DFT results

We ran GGA-PBEsol on ZrTa4W3C8 (R3m) (-0.8% biaxial strain in the (0001) plane) and found that its density of states N(E) averaged over approximately E_F ± 0.4 eV is 0.375 states/eV per atom and its mean in-plane normal stress in the tension-positive convention is -4.352 GPa.
We ran WC on ilmenite-type MnSnO₃ (remark: not the ground state) and found that its maximum site-projected spin moment is 4.306 μ_B.
We ran LDA on a nanosheet of GeI₂ (fixed SnI₂ cell) and found that its ionization potential (IP) is 6.6 eV.
When MnFe (P4/mmm) is calculated with CHGNet 0.3.0 (machine-learned potential), the lowest zone-centre optic mode frequency (negative when imaginary) is 138.5 1/cm.
We ran GGA-PBE on tetragonal Ba₂ZrTiO₆ (P4/mmm, tetragonal) (remark: doubtful) and found that its electron effective mass is 0.67 m₀.
We ran GGA-PBE on a nanosheet of HfZrSe₂Te₂ and found that its a-axis length is 3.877 Å, its b lattice parameter is 6.715 Å, its mean nearest-neighbour distance is 2.753 Å and its vertical distance between the top and bottom atoms is 3.363 Å.
We ran MACE-MPA-0 (machine-learned potential) on rhombohedral Hf₂Zr₂C₃N (R3m, rhombohedral) (+1.5% strain along the [0001] axis, no transverse cell relaxation) and found that its energy difference ΔE with respect to the unstrained lattice is 4.367 meV per atom and its uniaxial stress σ (positive in tension) is 7.255 GPa.
When Ca5Ge3H (I4/mcm) (+2.25% shear strain between [100] and [001]) is calculated with PBE+D3(BJ) (remark: doubtful), the density of states N(E) averaged over approximately E_F ± 0.4 eV is 0.423 states/eV per atom.
When rhombohedral PbSnSe₂ (R3̄m, rhombohedral) is calculated with MS2, the volume is 28 Å³/atom.
We ran WC on monoclinic ZnCd₂WN₄ (Pc, monoclinic) ((001)-plane biaxial strain: +1.5%) and found that its calculated VBM–CBM gap is 1.3 eV.
When tetragonal GeO₂ (initially in the rutile phase) is calculated with MACE-MPA-0 (machine-learned potential) (remark: doubtful: it includes the strain energy of another functional's geometry), the heat of formation is -1.8 eV/atom. In experiments on GeO2 (P42/mnm), the formation enthalpy is -580.1 kJ/mol, or -2.004 eV/atom (298.15 K).
We ran LDA on trigonal Sc₂InN₃ (P3̄m1, trigonal) ((0001)-plane biaxial strain: +1%) and found that its energy difference ΔE with respect to the unstrained lattice is 3.324 meV per atom and its mean in-plane normal stress in the tension-positive convention is 4.675 GPa.
We ran GGA-PBEsol on tetragonal Sb (P4/mmm, tetragonal) and found that its density of states N(E) averaged over approximately E_F ± 0.4 eV is 0.513 states/eV per atom and its total-energy difference E − E_I41/amd is -64.75 meV per atom.
We ran PBE+D3(BJ) on SnCSi2Se8 (P3m1) (remark: doubtful) and found that its density of states N(E) averaged over approximately E_F ± 0.4 eV is 0.591 states/eV per atom.
We ran PW91 on a sheet of HfS2 and found that its hole conductivity effective mass (directional harmonic mean) is 0.258 m₀.
When monoclinic AlB₃N₄ (Pm, monoclinic) (uniaxial [100] strain of +2%) is calculated with rev-vdW-DF2, the volume is 8 Å³/atom.
We ran PET-OMat-S+D3(BJ) (machine-learned potential) on ScInN2 (P4/mmm) (-0.75% uniaxial strain along [001]) and found that its lowest zone-centre optic mode frequency (negative when imaginary) is 158.9 1/cm.
We ran r²SCAN on diamond-cubic Ge (Fd-3m) and found that its bulk modulus B_0 is 73 GPa. In the lab, Ge (Fd-3m) shows a bulk modulus of 76 GPa (diamond).
When MgO (Pm-3n) is calculated with SevenNet-l3i5 (machine-learned potential), the volume is 15 Å³/atom. Measurements on MgO (Fm-3m) find a volume of 9.34 Å³/atom (300 K, diffraction).
When monoclinic Sn₂GeSi (Pm, monoclinic) is calculated with GGA-PBE, the volume is 29 Å³/atom.
We ran MACE-MPA-0+D3(BJ) (machine-learned potential) on tetragonal CdPbO₂ (P4mm, tetragonal) and found that its elastic stiffness c11 is 80.33 GPa, its elastic stiffness c12 is 85.48 GPa, its elastic stiffness c13 is 21.73 GPa, its elastic stiffness c33 is 22.58 GPa and its elastic stiffness c44 is 9.84 GPa.
When Hf3Zr5N8 (P3m1) is calculated with r²SCAN, the calculated VBM–CBM gap is 0.0 eV.
When Mg3Zn4S2Se5 (R3m) is calculated with PET-OMAD-S (machine-learned potential), the volume is 23 Å³/atom.
We ran r²SCAN on CsFeS2 (Immm) (+1.5% uniaxial strain along [010]) (remark: doubtful) and found that its electron effective mass is 4.66 m₀.